DFT results

With r2SCAN+D3(BJ)+SOC, we obtain for a (110)-oriented surface of Ag3Cu2 intermetallic [P4mm] (6.1 Å thick film) a workfunction of 4.43 eV. Calculations on beta-MoB2 with TM yield an average DOS within approximately ±0.4 eV of the Fermi level of 0.298 states/eV per atom. With SCAN+rVV10, we obtain for a (0001)-oriented surface of Ti6Al2O (titanium aluminum oxide) [P-3m1] (9.3 Å thick film) a workfunction of 4.58 eV. With DFT-PBEsol, we obtain for a Cr(Mo) center (next to 6 Mo, 4 Nb and 4 Ti) in Ti2NbMo3 intermetallic [C2] (site fraction 1/12) a substitution energy E_sub of 0.47 eV. With DFT-HSE06, we obtain for a (110)-oriented surface of Sr2P (strontium phosphide) [Fd-3m] (11.0 Å thick film) an average DOS within approximately ±0.2 eV of the Fermi level of 0.293 states/eV per atom. Calculations on a Si(As) center in ordered Mg0.5Zn0.5SnAs2 [I-4] (site fraction 1/16) with DFT-r2SCAN yield a substitution energy E_sub of 1.81 eV. Calculations on TaIr intermetallic [Pmma] with optB88-vdW yield an average DOS within approximately ±0.4 eV of the Fermi level of 0.777 states/eV per atom. With DFT-HSE06, we obtain for a (110) film of TaAu2Cu (about 8 Å thick, with Pd for the outermost Au) (remark: doubtful) an average DOS within approximately ±0.2 eV of the Fermi level of 0.536 states/eV per atom. With HISS, we obtain for the KNaMoO2F4(100) surface [P4/nmm] (6.0 Å thick film) (remark: doubtful: it includes the strain energy of another functional's geometry) a surface energy σ of 0.15 J/m2. Measurements on In0.2Al0.8N (alloy, P63mc) find a band gap of 4.24 eV (film, along c, 300 K, spectroscopic ellipsometry). With DFT-r2SCAN, we obtain for the ordered In0.2Al0.8N(100) surface [I-4] (3.5 Å thick film) a calculated electronic band gap of 0.71 eV. With DFT-PBEsol, we obtain for a Li(Ta) center in M-type LuTaO4 [C2/c] (site fraction 1/4) a total magnetic moment per cell of 4 μB and a maximum site-projected spin moment of 0.875 μB. Calculations on a (110)-oriented surface of PtAuAgZn intermetallic [P4mm] (8.1 Å thick film) with OFR2 (remark: doubtful) yield an average DOS within approximately ±0.2 eV of the Fermi level of 0.365 states/eV per atom.